First-principles data

Within HSE06, CaMn2O4 (space group Pnma) is found to have a sizes of the largest moments within atomic spheres (Mn) of 3.35 μB. Experimentally, CaMn2O4 (orthorhombic, Pbcm) has an ordered moment of 3.6 μB (for Mn, 4.2 K).
VW2MnB4 (space group Pmm2) was studied in r2SCAN, where its states at Fermi level with spin-orbit coupling equals 0.33 per eV per atom and its cohesive energy with spin-orbit coupling equals 6.52 eV/atom.
Within r2SCAN, YNiIn2 (space group Cmcm) is found to have a volume of 21 Å³/atom. In the lab, YNiIn2 (Cmcm) shows a volume of 20.52 Å³/atom (diffraction).
Mg3RhGa4 (space group C2/m) was studied in r2SCAN, where its nearest neighbours (Rh–Ga) equals 2.51 Å, its nearest neighbours (Mg–Rh) equals 2.68 Å and its nearest neighbours (Mg–Ga) equals 2.74 Å.
RbLiTlF5 (space group C2/c) was studied in r2SCAN, where its hole mass (at 5° from the normal to the bc plane) equals 4.9 m_e and its hole mass (along b) equals 15 m_e.
Within r2SCAN, Sr2Ag4ZnSn3 (space group P-4m2) is found to have a volume of 25 Å³/atom.
Within r2SCAN, FeNiGe4 (space group I4/mcm) is found to have an interband ε2 (3 eV) of 23 and an interband ε2 (5 eV) of 14.
Zr2Te (space group C2/m) was studied in r2SCAN+rVV10, where its absorption of a small sphere in water (400 to 700 nm) equals 15 μm²/μm³ and its absorption of a small sphere in water (700 to 1350 nm) equals 6.4 μm²/μm³.
Within r2SCAN, ZrO(SO4) (zirconyl sulphate) (space group C2/c) is found to have an energy of formation of -2.4 eV/atom.
Within r2SCAN, CoPt12Zn3 (space group P4/mmm) is found to have a mean Bader charge (Co) of 0.80 e, a mean Bader charge (Pt) of -0.27 e and a mean Bader charge (Zn) of 0.81 e.
NaBaTbCl6 (space group P-31c) was studied in r2SCAN+rVV10, where its mean electron mass equals 3.10 m_e.
Within r2SCAN, CaAu2Ga2 (space group P4/nmm) is found to have a reflectance (450 nm) of 67 %, a reflectance (550 nm) of 72 %, a reflectance (633 nm) of 70 % and a reflectance (650 nm) of 70 %.
Within r2SCAN, Pt2Cu9Au (space group P4/mmm) is found to have a colour CIELAB (L*) of 84, a colour CIELAB (a*) of 1, a colour CIELAB (b*) of 5 and a colour CIELAB (C*) of 5.
Mg3AuAl3Ge2 (space group P-62m) was studied in r2SCAN, where its absorption of a small sphere in water (400 to 700 nm) equals 7.2 μm²/μm³ and its absorption of a small sphere in water (700 to 1350 nm) equals 1.9 μm²/μm³.
Within r2SCAN, ordered BaHf0.5Ti0.5S3 (space group R-3m) is found to have a hole mass (in the ab plane) of 0.62 m_e and a hole mass (along c) of 1.4 m_e.
Within r2SCAN, YbPa3O8 (space group Pm-3m) is found to have a net moment of 0.1 μB/atom.
η-carbide W3Co3C was studied in r2SCAN, where its energy of formation equals 0.0 eV/atom.
K5TlCl6 (space group C2/m) was studied in HSE06, where its computed least direct gap equals 5.51 eV, its computed band gap with spin-orbit coupling equals 5.15 eV and its computed least direct gap with spin-orbit coupling equals 5.15 eV.
Ca3Mg2In3 (space group Immm) was studied in r2SCAN, where its bulk modulus equals 37 GPa.
HfFeNiAl (space group F-43m) was studied in r2SCAN, where its electrons per atom (filled shells, Al 3p) equals 2.5 and its band centre from the Fermi level (filled shells, Al 3p) equals -3.23 eV.
Zn2CoF6 (space group R3) was studied in r2SCAN+U, where its mean spins with what they induce (Co) equals 3 μB.
Within r2SCAN+rVV10 shifted to the HSE06 gap, SrAgCrTe3 (space group P21/m) is found to have a computed onset above band gap of 0.40 eV, an onset of direct absorption at 10 per μm of 1.46 eV, a direct absorption at 589 nm of 21 per μm and an efficiency of an ideal solar cell 0.5 μm thick by direct absorption of 11.2 %.
Within r2SCAN+U, Tl2PuO2Cl4 (space group C2/m) is found to have an electrons per atom (filled shells, Pu 5f) of 4.9, a band centre from the valence band top (filled shells, Pu 5f) of -2.31 eV, an electrons per atom (filled shells, O 2p) of 4.1, a band centre from the valence band top (filled shells, O 2p) of -3.58 eV, an electrons per atom (filled shells, Cl 3p) of 5.4 and a band centre from the valence band top (filled shells, Cl 3p) of -1.43 eV.
RbPtPaTe3 (space group Cmcm) was studied in r2SCAN+rVV10 shifted to the HSE06 gap, where its refractive index at long wavelengths equals 3.21, its electronic permittivity equals 10.3, its refractive index at 589 nm equals 3.01, its birefringence at long wavelengths equals 0.717, its birefringence at 589 nm equals 0.735 and its onset of direct absorption at 1 per μm equals 1.19 eV.